DFT results

Q: What does HSE06 give for monoclinic vanadium antimonate (space group #11)?
A: The calculated band gap is 3.2 eV.

Task: estimate the DD-r²SCANH with spin-orbit coupling result for cubic Na6MgCH4I8 (space group #216).
Answer: calculated band gap 5.8 eV

Q: What does r2SCAN give for cubic AgHg4 (space group #229)?
A: The calculated band gap is 0.0 eV.

Q: What does DD-RSH-CAM with spin-orbit coupling give for hexagonal RbYO2 (space group #194)?
A: The calculated band gap is 7.0 eV.

Q: What does r2SCAN give for trigonal WReC (space group #156)?
A: The calculated band gap is 0.0 eV.

Q: What does r²SCAN+rVV10 give for Th3Sb2Te (space group I4/mmm)?
A: The calculated band gap is 0.0 eV.

Task: estimate the HSE06 result for orthorhombic CsTlSn2Te4 (space group #23).
Answer: calculated band gap 0.6 eV

Task: estimate the HSE06 result for AgCu2NbSe4 (space group P-42m).
Answer: calculated band gap 2.1 eV

Task: estimate the HSE06 result for tetragonal ThCuBiO (space group #129).
Answer: calculated band gap 0.0 eV

Task: estimate the HSE06 result for rhombohedral HfZr2N4 (space group #166).
Answer: calculated band gap 2.0 eV

Task: estimate the r2SCAN result for monoclinic tantalum diselenide (space group #12).
Answer: calculated band gap 0.0 eV
In the lab, TaSe2 (phase not stated) shows a band gap of 0 eV (a metal, no gap).

Q: What does DD-r²SCANH with spin-orbit coupling give for SrTiSiO5 (space group C2/c)?
A: The calculated band gap is 5.5 eV.

Q: What does PBEsol give for La5MgAl2 (space group Amm2)?
A: The calculated band gap is 0.0 eV.

Q: What does DD-r²SCANH with spin-orbit coupling give for demicheleite-(Cl) (BiSCl) (space group Pnma)?
A: The calculated band gap is 2.2 eV.
When it is measured, the band gap is 1.9 eV (powder).

Q: What does HSE06 give for orthorhombic ordered Sn0.5Ge0.5O2 (space group #65)?
A: The calculated band gap is 3.1 eV.

Q: What does evGW0 give for trigonal KLiZnS2 (space group #156)?
A: The calculated band gap is 3.9 eV.

Q: What does HSE06 give for Ca2PtTe2Cl4 (space group P-3m1)?
A: The calculated band gap is 1.3 eV.

Q: What does HSE06 give for trigonal ThZrN2S (space group #156)?
A: The calculated band gap is 2.1 eV.

Q: What does rev-vdW-DF2 give for Pt2Te3 (space group R-3m)?
A: The calculated band gap is 0.0 eV.

Q: What does PBE0 give for sphalerite-type cadmium telluride?
A: The calculated band gap is 2.1 eV.
Measurements on it find a band gap of 1.5 eV (sphalerite, at Γ).

Task: estimate the HSE06 result for orthorhombic AuAsSe (space group #29).
Answer: calculated band gap 0.8 eV

Task: estimate the PBEsol result for La2ReC2 (space group Pnma).
Answer: calculated band gap 0.0 eV

Task: estimate the HSE06 result for monoclinic CdIn2I4 (space group #4).
Answer: calculated band gap 2.5 eV

Task: estimate the GW (G0W0@r²SCAN) result for rhombohedral Cs4ZnGe3Cl12 (space group #160) (start: r²SCAN).
Answer: calculated band gap 3.6 eV